crystal, symmetry, case, experiment, theory, remark, result
AlAsBN, P-6m2, -, -, PBE+D3(BJ), -, average volume per atom 15.0 Å³ per atom
niobium diselenide (NbSe2), -, "free-standing 2D crystal, parallel-stacked bilayer, Se on top of Se", -, LDA, -, mean density of states in a window of roughly ±0.2 eV centred on E_F 0.880 states/eV per atom
GaAlS3, Cc, -, -, PET-OMat-S (machine-learned potential), -, enthalpy of formation -0.86 eV per atom
molybdenum disulphide (MoS2), -, "free-standing 2D crystal, bilayer, 180° twist, S on top of S", -, r2SCAN+rVV10, -, ionisation energy 5.88 eV
ordered Sn0.25Si0.375Ge0.375, Pm, 1:1 superlattice, -, SevenNet-l3i5 (machine-learned potential), -, enthalpy of formation 0.08 eV per atom
CrN2Ti, P4/nmm, 4:4 superlattice, -, PBE, not the ground state, mean density of states in a window of roughly ±0.4 eV centred on E_F 0.570 states/eV per atom; electron spin polarization in an energy window around E_F 28.44 %; largest local magnetic moment (spin contribution) 2.376 Bohr magnetons
AlCoNbPt, Pmmm, -, -, PBEsol, "doubtful: the average over energy may be far from the value at the Fermi level itself, and can even change the other way", mean density of states in a window of roughly ±0.4 eV centred on E_F 1.037 states/eV per atom
SnPtSSeTe2, P3m1, 1 + 1 superlattice, -, PBE+D3(BJ), -, average volume per atom 23.6 Å³ per atom
Cd2HgS2Se2Zn, P3m1, 3:3 superlattice, -, PET-OMAD-S (machine-learned potential), -, enthalpy of formation -0.52 eV per atom
VNbN2, P-6m2, -, -, PET-OMat-S (machine-learned potential), -, enthalpy of formation -1.12 eV per atom
InGaS2, -, "sheet, two layers, turned 180°, S over S", -, PBE+D3(BJ), -, bilayer binding energy 0.185 J/m²
GeHfO8SiSn, Cmmm, 2:2 superlattice, -, r2SCAN, -, calculated VBM–CBM gap 2.70 eV
AsSbSe2Te, -, sheet, -, PBE+D3, doubtful, EA 4.43 eV
ordered Sr0.5Ca0.5H2, P4/mmm, 1:1 superlattice, -, PBEsol, -, D_calc 2.517 g/cc; average nearest-neighbor distance ⟨d_NN⟩ 2.388 Å; a 3.939 Å; lattice constant c 5.600 Å; mean nearest-neighbour (NN) distance of calcium for a coordination number of 8 2.374 Å; mean nearest-neighbour (NN) distance of strontium for a coordination number of 8 2.461 Å
AlIn2GaN4, Cm, 1 + 1 superlattice, -, PBE, -, D_calc 5.886 g/cc; average nearest-neighbor distance ⟨d_NN⟩ 1.993 Å; a 12.37 Å; b lattice parameter 3.360 Å; lattice constant c 5.869 Å; lattice angle β of the conventional cell 117.9 °
wurtzite magnesia, P63mc, -, "MgO (Fm-3m): volume 9.34 Å³/atom (296 K, diffraction)", PBE, -, average volume per atom 12.1 Å³ per atom